FeAu2 (space group I4/mmm) was studied in r2SCAN meta-GGA, where its maximum local moment m_max equals 3.27 Bohr magnetons, its net magnetization equals 0.00 T, its magnitude of the spin polarisation of the Fermi-level density of states equals 0.00 % and its energetic preference for ferromagnetism over the lowest-lying alternative ordering equals -11 meV per magnetic atom.
Within r2SCAN meta-GGA, tetragonal V2AuGe (space group P4/mmm, #123) is found to have a maximum local moment m_max of 1.98 Bohr magnetons, a net magnetization of 0.00 T and a magnitude of the spin polarisation of the Fermi-level density of states of 0.00 %.
mackinawite (FeS) (space group P4/nmm) was studied in r2SCAN meta-GGA (remark: the magnetic order is undecided), where its maximum local moment m_max equals 2.95 Bohr magnetons and its net magnetization equals 0.00 T. Measurements on FeS (P-62c) find an ordered moment of 3.21 μB (for Fe).
Within r²SCAN+U, monoclinic Cu2NiWO5 (space group C2/m, #12) (remark: the magnetic order is undecided) is found to have a maximum local moment m_max of 1.67 Bohr magnetons, a net magnetization of 0.00 T and an energetic preference for ferromagnetism over the lowest-lying alternative ordering of 0.0 meV per magnetic atom.
Within r²SCAN+U, monoclinic CrRh3O6 (space group P21/c, #14) is found to have a maximum local moment m_max of 2.43 Bohr magnetons, a net magnetization of 0.00 T and an energetic preference for ferromagnetism over the lowest-lying alternative ordering of -26 meV per magnetic atom.
Within r2SCAN meta-GGA, orthorhombic HoTi2Al (space group Pbcm, #57) (remark: 4f moments left out; the magnetic order is undecided) is found to have a maximum local moment m_max of 0.93 Bohr magnetons, a net magnetization of 0.00 T and a magnitude of the spin polarisation of the Fermi-level density of states of 0.00 %.
Within r2SCAN meta-GGA, monoclinic Mn3Pd7 (space group C2/m, #12) is found to have a maximum local moment m_max of 4.19 Bohr magnetons, a net magnetization of 0.00 T, a magnitude of the spin polarisation of the Fermi-level density of states of 0.00 % and an energetic preference for ferromagnetism over the lowest-lying alternative ordering of -46 meV per magnetic atom.
Within r2SCAN meta-GGA, Mn2CoGa (space group P4/mmm) is found to have a maximum local moment m_max of 3.41 Bohr magnetons, a net magnetization of 1.87 T, a magnitude of the spin polarisation of the Fermi-level density of states of 5 % and an energetic preference for ferromagnetism over the lowest-lying alternative ordering of 60 meV per magnetic atom. In the lab, Mn2CoGa (F-43m) shows a saturation moment per atom of 0.525 μB (5 K, magnetometry).